monoclinic HfPtSe₄ (space group C2/m, monoclinic), +1.2% (100) biaxial strain; PBE+D3(BJ); atomic volume: 23.0 Å³ per atom
η2-AlCu, uniaxially strained by +1.5% along [001]; DFT-PBE; atomic volume: 14.4 Å³ per atom; vs expt.: unstrained AlCu (C2/m): volume = 14.03 Å³/atom (diffraction)
rhombohedral PbCdTe₂ (space group R-3m, rhombohedral), +1% (0001) biaxial strain; DFT-PBE; atomic volume: 32.0 Å³ per atom
Nb2O5 (space group I4/mmm), at 2 GPa; DFT (r2SCAN) (remark: doubtful); atomic volume: 18.6 Å³ per atom; vs expt.: Nb2O5 (C2/c) at ambient pressure: volume = 11.91 Å³/atom (diffraction)
tausonite (strontium titanate), +1% (001) biaxial strain; SevenNet-l3i5+D3(BJ) (machine-learned potential); atomic volume: 12.2 Å³ per atom; vs expt.: unstrained SrTiO3 (Pm-3m): volume = 11.91 Å³/atom (diffraction)
hexagonal molybdenum diboride (space group P6₃/mmc, hexagonal); DFT-PBEsol; atomic volume: 9.0 Å³ per atom; vs expt.: MoB2 (P6/mmm): volume = 8.14 Å³/atom (diffraction)
monoclinic Sn₂GeSe₆ (space group C2/m, monoclinic), +2.4% (001) biaxial strain; CHGNet 0.3.0+D3(BJ) (machine-learned potential); atomic volume: 24.0 Å³ per atom
Li2Ba3Ni2Sn8 (space group C2/m); DFT-PBE; atomic volume: 26.5 Å³ per atom